| Compound | Symmetry | Case | Functional | Remark | Result | experiment |
|---|---|---|---|---|---|---|
| monoclinic Fe1 Ga1 I6 | Cm, #8 | P = 1 GPa | evGW@r2SCAN | - | computed VBM–CBM gap 4.08 eV | - |
| monoclinic As5 B6 Sb1 | Cm, #8 | - | hybrid DFT (HSE06) | - | shortest center-to-vertex distance in the As coordination polyhedron 2.026 Å; first-shell As bond distance (max.) 2.117 Å | - |
| Cs2Rh2NiS4 | Cmme | -2.4% biaxial strain in the (001) plane | WC | - | computed smallest direct gap 0.340 eV | - |
| orthorhombic Pb1 Sb2 Sr1 Zn1 | Cmc21, #36 | - | PET-MAD-S 1.6 (machine-learned potential) | - | formation energy from the elements -0.53 eV/atom | - |
| LaMnSbO6 | P312 | - | hybrid DFT (HSE06) | - | computed VBM–CBM gap 4.11 eV | - |
| La3MnAlS7 | P63 | spins ferromagnetic | hybrid DFT (HSE06) | - | net magnetic moment μ 0.42 μB/atom | - |
| orthorhombic B2 N4 Sc1 Y1 | Pmm2, #25 | - | DFT (PBEsol) | - | lowest optical-branch frequency at the BZ center (negative for an imaginary mode) -228.9 1/cm | - |
| rhombohedral Bi1 Fe1 O6 Sn1 Sr1 | R3, #146 | - | DFT (PBEsol) | not the ground state; without LO-TO splitting | highest-frequency Γ mode without LO–TO splitting 657 1/cm | - |
| rhombohedral Pd3 Pt1 Y2 | R-3m, #166 | - | MACE-MPA-0 (machine-learned potential) | - | lowest optical-branch frequency at the BZ center (negative for an imaginary mode) 29.34 1/cm | - |
| tetragonal Er1 Ga4 Hf2 | I4/mmm, #139 | - | MACE-MPA-0 (machine-learned potential) | - | cell volume per atom 19.3 Å3/atom | - |
| rhombohedral Au1 Pd4 | R-3m, #166 | - | RPA@r2SCAN | - | formation energy from the elements 0.00 eV/atom | - |
| monoclinic Ge2 S2 Se1 Te1 | Pm, #6 | ε_biax = +1.5% in the (100) plane, all other strains zero | rev-vdW-DF2 | - | computed VBM–CBM gap 0.00 eV | - |
| β-Sn | I41/amd, #141 | uniaxial strain ∥ [001]: +2.4% | PET-OMat-S (machine-learned potential) | - | cell volume per atom 29.0 Å3/atom | unstrained Sn (I41/amd): volume 27.06 Å³/atom (298 K, diffraction) |
| perovskite KTaO3 | - | -2% equibiaxial strain in (110) | hybrid DFT (HSE06) | - | average electron effective mass 0.40 m_e | unstrained KTaO3 (perovskite, Pm-3m): electron mass 0.8 m_e (density-of-states, Seebeck coefficient) |
| tetragonal Fe1 V2 | I4/mmm, #139 | - | DFT (PBEsol) | without LO-TO splitting | highest-frequency Γ mode without LO–TO splitting 341 1/cm | - |
| cubic B1 Hf4 P3 | Pm-3m, #221 | - | DFT (r2SCAN) | - | density ρ 10.05 g cm⁻³; mean nearest-neighbour (NN) spacing 2.566 Å; a 5.131 Å; mean P-site bond distance (CN = 6) 2.566 Å | - |
| Ba2Si3O8 | P21 | -0.75% biaxial strain in the (001) plane | DFT (r2SCAN) | - | static dielectric constant κ 8.1 | unstrained Ba2Si3O8 (P21/c): static permittivity 8.2 (polycrystal, 98.6% dense, Hakki-Coleman resonator) |
| tetragonal Ag2 Fe1 S4 Tl1 | I-4, #82 | - | DFT (PBEsol) | - | cell volume per atom 22.2 Å3/atom | - |
| orthorhombic Hg2 S1 Te3 Zn2 | Pmmm, #47 | - | optB88-vdW | doubtful: it includes the strain energy of another functional's geometry | formation energy from the elements -0.10 eV/atom | - |
| orthorhombic Al1 Ce1 Ni1 Sn3 | Cmcm, #63 | - | MACE-MPA-0 (machine-learned potential) | - | bulk modulus K 67 GPa | - |
| LaAuSeSO8 | P3m1 | - | DFT (PBEsol) | doubtful | harmonic mean of the directional hole effective masses 4.812 m_e | - |
| cubic Pt1 Sn1 | Pm-3m, #221 | - | RPA@r2SCAN | doubtful: it includes the strain energy of another functional's geometry | formation energy from the elements -0.25 eV/atom | Pt1 Sn1 (P63/mmc): formation enthalpy -117.2 kJ/mol (298 K, direct calorimetry) |
| trigonal Bi1 Br1 Po1 | P3m1, #156 | +3% uniaxial deformation along [11-20], cell otherwise fixed | r2SCAN+rVV10 | - | median optical transition energy E_med 3.268 eV; strain energy 4.964 meV per atom; uniaxial stress (+ tensile, − compressive) 1.483 GPa | - |
| triclinic C28H12F4N4O2S2 | P-1, #2 | - | HSE06+D3 | - | first-shell F bond distance (max.) 1.329 Å | - |